PET-MAD-S 1.6 (machine-learned potential) predicts that B2 SrTe (at 2 gigapascals) has a cell volume per atom of 32.1 Å³/atom.
HSE06 gives La6O12U [R-3] a theoretical band gap of 3.74 eV.
PET-OMat-S (machine-learned potential) predicts that B2GaMn2 [Cmmm] has an E_f of -0.32 eV/atom.
HSE06 gives Bi2SbZr [Cmc2_1] a DOS near E_F (about ±0.2 eV) of 0.467 states/eV per atom, an arithmetic mean of the Voigt and Reuss shear moduli of 40.10 GPa, a Hill-averaged Young's modulus of 101.5 GPa, an isotropic Poisson ratio (VRH) of 0.265, a longitudinal wave speed c_L in a polycrystal of 3.565 km s⁻¹ and a polycrystalline shear wave velocity of 2.016 km s⁻¹.
PBEsol predicts that HfN4Ti2V [R3m] (+1.5% (0001) biaxial strain) has a cell volume per atom of 9.8 Å³/atom.
r²SCAN predicts that F5In2Pd [P4/mmm] ((001)-plane biaxial strain: +2%, cell clamped out of plane) (remark: doubtful: the k-mesh, or the interpolation on it, may be too coarse) has a 589 nm reflectivity of 3.823 %, a refractive index at 589 nm of 1.459 and an optical constant k at λ = 589 nm of 0.145.
Experimentally, GeHg2Se4 (I-4) has an optical gap of 1.17 eV (at an unstated temperature, by diffuse reflectance). PBEsol gives GeHg2Se4 [I-42m] a theoretical E_g^dir of 0.523 eV.
HSE06 predicts that Hg3MgS2Se2 [Fmm2] has a theoretical E_g^dir of 0.996 eV.
SevenNet-l3i5 (machine-learned potential) gives C5Ta4 [I4/m] (remark: without LO-TO splitting) a highest Γ-point phonon frequency of 689 cm^-1.
HISS predicts that Ba2NiPdSb2 [P-6m2] (remark: doubtful: the run may have ended in a false, metastable or unconverged electronic or spin state) has a magnetization M of 0.06 μB per atom.
r²SCAN predicts that Ti4Pd [I4/mmm] has a DOS near E_F (about ±0.2 eV) of 1.275 states/eV per atom.
PBEsol predicts that Ca2Mg2SiGe [Cm] has a total energy with respect to the Pmc21-ordered phase of 0.078 meV/atom.